ScSeBr in Pmmn / r2SCAN+rVV10 / hole mass in the heaviest direction 32.84 mₑ / density-of-states mass of the holes 1.22 mₑ / holes' distance to the next band at their edge 0.25 eV / holes' least distance to the next band, among the states near their edge 0.18 eV / ratio of the heaviest to the lightest electron mass within the layers 1.3 / electron mass in the lightest direction within the layers 1.04 mₑ
HoAs in Fm-3m / DFT (r2SCAN) / formation energy -1.81 eV/atom; vs measured: formation enthalpy -72 kcal/mol, or -1.56 eV/atom (298 K)
Na2Sr(CO3)2 in P1 / DFT (r2SCAN) / density 2.93 g/cm³ / energy above competing phases 44 meV/atom / cohesive energy 5.39 eV/atom
PdRbCsC₂ in P3m1 / DFT (r2SCAN) / density 4.13 g/cm³ / energy above competing phases 14 meV/atom / cohesive energy 4.19 eV/atom
LiFe2Si in Pmmn / DFT (r2SCAN) / formation energy -0.11 eV/atom
Tl₅Te₂I in I4/mcm / r2SCAN+rVV10 / net magnetic moment 0.00 μB/atom
CdAsP in I2₁2₁2₁ / DFT (r2SCAN) / hole mass in the heaviest direction 0.81 mₑ / holes' distance to the next band at their edge 0.65 eV / electrons' least distance to the next band, among the states near their edge 2.15 eV / holes' least distance to the next band, among the states near their edge 0.53 eV / distance from the electrons' edge to the other spin's 0.00 eV / distance from the holes' edge to the other spin's 0.00 eV
LaB₂C₆ in Cmmm / DFT (r2SCAN) / formation energy -0.21 eV/atom
AlLiSi in P-6m2 / DFT (r2SCAN) / volume 16.0 Å³/atom; vs measured: AlLiSi (F-43m): volume 17.38 Å³/atom (diffraction)
AlAgLa in I4₁md / DFT (PBE) / net magnetic moment 0.00 μB/atom
HgPb2 in I4/mmm / DFT (PBEsol) / logarithmic mean energy of the phonons that couple 4.4 meV / London penetration depth without defects 36 nm / coherence length without defects 233 nm / spread of the superconducting gap over the Fermi surface 30 % / product of λ and the phonons' mean square energy 33 meV² / depairing current density without defects 34 MA/cm²
La4O5Te in P-3m1 / hybrid DFT (HSE06) / volume 19.2 Å³/atom
Zn₂Na₂KSb₄ in P4/nmm / DFT (r2SCAN) / net magnetic moment 0.00 μB/atom
Ti₂UTeO₁₀ in C2/c / DFT (r2SCAN) / formation energy -2.66 eV/atom
MoZn₃N₄ in Pmn2₁ / r2SCAN, averaged at 300 K / mean hole mass 1.69 mₑ
MoGeAs in C2/m / r2SCAN+rVV10 / density 8.07 g/cm³ / energy above competing phases 51 meV/atom / cohesive energy 4.56 eV/atom / states at Fermi level 0.11 per eV per atom